Simulation summary

Within SCAN, tetragonal yttrium orthoniobate (space group No. 115) (P = 5 GPa) (remark: doubtful) is found to have an electron band mass of 0.68 m_e.
Within PET-OMat-S (machine-learned potential), rhombohedral AlGaO₃ (space group No. 161) (ε_biax = -3% in the (0001) plane, all other strains zero) is found to have a strain energy per atom of 30.96 meV per atom and a mean in-plane stress (negative in compression) of -18.89 GPa.
Within LDA, tetragonal Hf₃N₅Zr₂ (space group No. 139) (+4.5% [100]/[001] shear strain) is found to have a near-Fermi-level density of states (DOS, window half-width ≈ 0.2 eV) of 0.306 states/eV per atom, a strain energy per atom of 9.459 meV per atom and a τ of 5.975 GPa.
Cs2NiO2 (space group I4/mmm) (-2.4% biaxial strain in the (001) plane, other dimensions held) was studied in PBEsol, where its total magnetic moment per atom equals 0.4 μB per atom.
trigonal Ge₆SiSn₅ (space group No. 157) (-1% (0001) biaxial strain) was studied in PBE, where its unit-cell parameter a equals 7.387 Å, its cell parameter along the c axis equals 7.107 Å, its crystal density equals 5.227 g/cm³, its average nearest-neighbor distance equals 2.563 Å, its shortest bond length from Sn to its first coordination sphere equals 2.641 Å and its distance from tin to the furthest atom in its first coordination sphere equals 2.698 Å.
tetragonal LuPd₂ (space group No. 139) (same cell size and shape as LuAg₂) was studied in WC, where its near-Fermi-level density of states (DOS, window half-width ≈ 0.2 eV) equals 0.603 states/eV per atom.
Within PBE, orthorhombic CoFeMnPd (space group No. 38) is found to have a unit-cell parameter a of 4.188 Å, a b lattice parameter of 5.995 Å, a cell parameter along the c axis of 8.484 Å, a crystal density of 8.611 g/cm³ and an average nearest-neighbor distance of 2.526 Å.
Within PET-MAD-S 1.6+D3(BJ) (machine-learned potential), tetragonal Br₂CuLi (space group No. 115) (+0.75% (001) biaxial strain) is found to have a strain energy per atom of 0.134 meV per atom and a mean in-plane stress (negative in compression) of 0.137 GPa.
Within rigid-ion Morse (force field), rhombohedral BST 50/50 (space group No. 160) (remark: doubtful) is found to have a cell volume per atom of 12 A^3/atom.
24R-SiC (space group R3m) (+0.75% biaxial strain in the (0001) plane) was studied in MACE-MPA-0 (machine-learned potential), where its strain energy per atom equals 2.101 meV per atom and its mean in-plane stress (negative in compression) equals 4.207 GPa.
Within PBE, AlN (space group F-43m) is found to have a Poisson's ratio from the Hill-averaged bulk and shear moduli of 0.242, a Vickers hardness H_V from an empirical formula of 18.23 GPa, a longitudinal sound velocity v_l (polycrystalline) of 10.54 km s⁻¹, a v_t (polycrystal) of 6.148 km s⁻¹ and a Debye temperature from elastic wave velocities of 922.6 K. In experiments on AlN (P63mc), the Poisson's ratio is 0.26, the longitudinal speed of sound is 10400 m/s (single crystal, thickness extensional mode), the transverse speed of sound is 6.4 km/s (from the single-crystal elastic constants) and the Debye temperature is 950 K. In experiments on AlN (hexagonal, P63mc), the Vickers hardness is 11.77 GPa.
trigonal GaN₃Sc₂ (space group No. 164) was studied in PBEsol, where its cell volume per atom equals 11 A^3/atom.